Simulation summary

Ga2 Li3 in R$\bar{3}$m, #166 / PBEsol (remark: doubtful) / lattice constant a: 4.306 Å / lattice constant c: 13.68 Å / mean distance to the nearest neighbour: 2.638 Å / shortest distance between two atoms: 2.630 Å [experimental value: a = 4.367, c = 13.896 Å (diffraction)]
In5As4Sb in I-4m2, Sn substituting for In (site 1 of 3), 20% Sn / PBEsol / lattice constant a: 4.437 Å / lattice constant c: 30.43 Å / change in volume per atom: 2.403 %
Al1 In1 Sb2 in P$\bar{4}$m2, #115, substitutional tin on the antimony site, 25% Sn-doped, under -2.25% (001) epitaxial strain / PBEsol / lattice constant a: 4.372 Å / lattice constant c: 6.598 Å / mean distance from the doped site to its 4 nearest neighbours: 2.723 Å / change in volume per atom: 1.612 %
ilmenite-type LiTaO$_3$ / PBE / lattice constant a: 5.246 Å / lattice constant c: 14.45 Å / density: 6.824 g/cm³ / mean distance to the nearest neighbour: 1.965 Å / shortest distance between two atoms: 1.916 Å [experimental value: LiTaO3 (R3c): density = 7450 kg/m³ (single crystal, trigonal 3m)]
Ge1 N2 O1 Si1 in Cc, #9, substitutional fluorine on the oxygen site, 1-in-6 replacement / PBEsol / lattice constant a: 9.382 Å / lattice constant b: 5.662 Å / lattice constant c: 5.004 Å / mean distance from the doped site to its 2 nearest neighbours: 2.056 Å / change in volume per atom: 2.054 %
delafossite PdCoO$_2$ in R$\bar{3}$m, #166 / LDA / lattice constant a: 2.785 Å / lattice constant c: 17.52 Å / density: 8.354 g/cm³ / mean distance to the nearest neighbour: 1.893 Å / shortest distance between two atoms: 1.866 Å [experimental value: a = 2.83, c = 17.73 Å (3R delafossite, 300 K)]
TaMnRuAl in F-43m / LDA / lattice constant a: 5.996 Å
Hg1 S4 Zn3 in Pm, #6, substitutional antimony on the sulfur site (site 3 of 4), +2% in-plane biaxial strain, (010)-oriented (hexagonal parent {11-20}), doping level 1 in 16 / PBEsol / lattice constant a: 6.490 Å / lattice constant b: 3.814 Å / lattice constant c: 6.861 Å / mean distance from the doped site to its 4 nearest neighbours: 2.572 Å / change in volume per atom: 0.796 %